{"formula": "trigonal ordered W0.5Mo0.5N", "sg": "P3m1, No. 156", "xc": "PET-OMat-S (machine-learned potential)", "remark": "without LO-TO splitting", "highest-frequency Γ mode without LO–TO splitting [cm-1]": 621}
{"formula": "orthorhombic tin(II) selenide (SnSe)", "sg": "Cmcm, No. 63", "case": "ε_[100] = -1%, uniaxial", "xc": "optB88-vdW", "conduction-band effective mass [m_0]": 0.23}
{"formula": "CaTi2O5", "sg": "Cmcm", "xc": "rigid-ion Morse (force field)", "remark": "doubtful: it relaxed to a cell whose proportions differ from the given one's by over 8%", "atomic volume [Å^3/atom]": 14.9}
{"formula": "monoclinic ordered TiTa0.5Nb0.5Si4", "sg": "Cm, No. 8", "xc": "PET-MAD-S 1.6 (machine-learned potential)", "enthalpy of formation [eV per atom]": -0.48}
{"formula": "PtSi", "sg": "Pm-3m", "xc": "DFT (PBEsol)", "atomic volume [Å^3/atom]": 14.1, "expt.": "PtSi (Pnma): volume 14.79 Å³/atom (diffraction)"}
{"formula": "cubic trinickel silicide (Ni3Si)", "sg": "Pm-3m, No. 221", "case": "(001)-plane biaxial strain: +1%", "xc": "DFT (PBEsol)", "calculated density [g/cm³]": 8.102, "average nearest-neighbor distance ⟨dNN⟩ [Å]": 2.447, "d_min(Ni–first shell) [Å]": 2.447, "longest Ni bond length in the first coordination shell [Å]": 2.472, "εzz (z normal to the (001) plane) [%]": -1.042, "expt.": "unstrained Ni3Si (cubic, Pm-3m): density 7.9 g/cm³"}
{"formula": "trigonal ordered MoSSe0.5Te0.5", "sg": "P3m1, No. 156", "case": "(0001)-plane biaxial strain: +1%", "xc": "rVV10", "atomic volume [Å^3/atom]": 21.4}
{"formula": "orthorhombic ZnCuSi2", "sg": "Pmn21, No. 31", "xc": "DFT (PBE)", "remark": "doubtful: it includes the strain energy of another functional's geometry", "enthalpy of formation [eV per atom]": 0.24}
{"formula": "orthorhombic RbLi2FeO3", "sg": "Cmcm, No. 63", "xc": "PBE+U", "enthalpy of formation [eV per atom]": -1.81}
{"formula": "hexagonal YTaSe2Te2", "sg": "P-6m2, No. 187", "xc": "vdW-DF", "N(E) within ~0.2 eV of EF [states/eV per atom]": 0.911}
{"formula": "Fe3Co2Ni", "sg": "P4/mmm", "xc": "DFT (PBEsol)", "N(E) within ~0.2 eV of EF [states/eV per atom]": 1.019, "degree of spin polarisation around EF [%]": -72.43, "maximum local spin moment [Bohr magnetons]": 2.747}
{"formula": "rhombohedral ordered PbS0.5Se0.5", "sg": "R-3m, No. 166", "case": "(0001)-plane biaxial strain: +1.5%", "xc": "DFT (PBE)", "atomic volume [Å^3/atom]": 28.9}
{"formula": "GeSi7", "sg": "R3", "xc": "DFT (PBE)", "enthalpy of formation [eV per atom]": 0.16}
{"formula": "monoclinic ordered W0.5Mo0.5O3", "sg": "P21, No. 4", "case": "ε_[010] = -1.5%, uniaxial", "xc": "DFT (PBEsol)", "computed band gap [eV]": 1.44}
{"formula": "orthorhombic RhFe", "sg": "Cmmm, No. 65", "xc": "DFT-LDA", "enthalpy of formation [eV per atom]": 0.21}
{"formula": "Sr4SbNbS8", "sg": "C2/m", "case": "on the lattice of Ba4SbNbS8", "xc": "DFT (PBE)", "average nearest-neighbor distance ⟨dNN⟩ [Å]": 2.685, "average distance from the Sr site to its 9 nearest neighbors [Å]": 3.418}
{"formula": "trigonal CuZnO2", "sg": "P3m1, No. 156", "xc": "DFT (PBE)", "remark": "without LO-TO splitting", "highest-frequency Γ mode without LO–TO splitting [cm-1]": 454}
{"formula": "M'-yttrium orthotantalate", "sg": "P2/c, No. 13", "case": "(001)-plane biaxial strain: +1.6%", "xc": "DFT (PBEsol)", "strain energy [meV per atom]": 5.054, "average in-plane normal stress (+ tensile, − compressive) [GPa]": 4.085}
{"formula": "GeSSe", "sg": "P21/m", "xc": "PBE+D3(BJ)", "average distance from the Ge site to its 6 nearest neighbors [Å]": 2.493}
{"formula": "Co5Pd", "sg": "R32", "case": "-3% uniaxial strain along [1-100]", "xc": "DFT (PBEsol)", "net magnetization [μB/atom]": 1.44}
{"formula": "orthorhombic RuPtCu2Al8", "sg": "C222, No. 21", "case": "(001)-plane biaxial strain: -0.75%", "xc": "TPSS", "N(E) within ~0.4 eV of EF [states/eV per atom]": 0.418}
{"formula": "monoclinic Cs4Cr2S5", "sg": "Cm, No. 8", "xc": "DFT-LDA", "remark": "doubtful", "conduction-band effective mass [m_0]": 1.92}
{"formula": "rhombohedral Ge2Si3C3Sn2", "sg": "R3m, No. 160", "xc": "MACE-MPA-0 (machine-learned potential)", "bulk elastic modulus [GPa]": 75}
{"formula": "cerium tritelluride (CeTe3)", "case": "sheet, strained +1% along both in-plane axes", "xc": "DFT (PBE)", "vacuum work function [eV]": 4.65}